Within GW (G0W0@r2SCAN), Ba₂Sb₂S₅ (P2₁/c) is found to have a calculated smallest direct gap of 2.491 eV.
BaCaZr2O6 (Imm2) was studied in HSE12, where its calculated smallest direct gap equals 5.807 eV.
Within HISS, MgPb₃S₃Se (R3m) is found to have a calculated smallest direct gap of 1.321 eV.
Within HSE06, BiAlHg₂O₆ (R3) is found to have a calculated smallest direct gap of 1.274 eV.
Within DD-r2SCANH, wurtzite aluminum nitride (P6₃mc) (-0.5% [0001] uniaxial strain) is found to have a calculated smallest direct gap of 6.667 eV. When unstrained AlN (wurtzite, P63mc) is measured, the band gap is 6.2 eV (300 K, direct).
SrCoO6Cl (P312) was studied in DD-RSH-CAM, where its calculated smallest direct gap equals 6.405 eV.
I₃F (Cmc2₁) was studied in HSE06+D3, where its calculated smallest direct gap equals 2.389 eV.
Within M06-2X, BaGeAs₂O₈ (C2/m) is found to have a calculated smallest direct gap of 8.688 eV.
Ba4Hf3O10 (I4/mmm) was studied in AM05, where its calculated smallest direct gap equals 3.758 eV.
Within r2SCAN, cuprite (dicopper oxide) (+3% [110] uniaxial strain) is found to have a calculated smallest direct gap of 0.763 eV. Experiment gives unstrained Cu2O (Pn-3m) a band gap of 2.0 eV (bulk).
Hf₂GeN₄ (P-3m1) was studied in TPSS, where its calculated smallest direct gap equals 0.594 eV.
BN (Fmm2) (+3% shear strain between [100] and [010]) was studied in HISS, where its calculated smallest direct gap equals 6.723 eV. In the lab, BN (hexagonal (h-BN), P63/mmc) shows a smallest direct gap of 6.4 eV (film, 300 K, photocurrent spectroscopy).
Within LDA, matlockite (PbFCl) (P4/nmm) is found to have a calculated smallest direct gap of 3.158 eV. In experiments on it, the band gap is 5.2 eV (single crystal, reflection spectroscopy).
ZnBe₂MgS₄ (P-42m) (under biaxial strain of +2% in the (001) plane) was studied in r2SCAN, where its calculated smallest direct gap equals 3.663 eV.
Ti₂ZrHfS₈ (P3m1) (-1% [11-20] uniaxial strain) was studied in HSE06+D3(BJ), where its calculated smallest direct gap equals 1.224 eV.
CdMgK₂As₂ (P-4m2) was studied in GW (G0W0@r2SCAN), where its calculated smallest direct gap equals 1.408 eV.
Within LC-ωPBE+SOC, BeGeN2 (I-42d) is found to have a calculated smallest direct gap of 9.736 eV. When BeGeN2 (Pmc21) is measured, the band gap is 4.9 eV (powder, diffuse reflectance).
Within HSE06, AgBS₂ (I-42d) is found to have a calculated smallest direct gap of 3.169 eV.
GaAl₃O₆ (Pc) (-1% [010] uniaxial strain) was studied in LDA, where its calculated smallest direct gap equals 4.473 eV. Experiment gives GaAl3O6 (alloy, R-3c) a band gap of 7.88 eV (film, XPS energy-loss onset).
Within evGW0@r2SCAN, YNa₂SbTe₄ (P2/m) is found to have a calculated smallest direct gap of 1.927 eV.
Within r2SCAN50, Lu₂BaO₄ (Fd-3m) is found to have a calculated smallest direct gap of 8.179 eV.
Within revPBE0, ZrSrN₂ (R-3m) is found to have a calculated smallest direct gap of 2.471 eV.
Within DD-r2SCANH, CaCs₂I₄ (I4/mmm) (under biaxial strain of -0.8% in the (001) plane) is found to have a calculated smallest direct gap of 6.441 eV.
Within HSE06, ZnAuAgGeTe₄ (I-4) (constrained to the AgAuCdGeTe₄ lattice) is found to have a calculated smallest direct gap of 0.289 eV.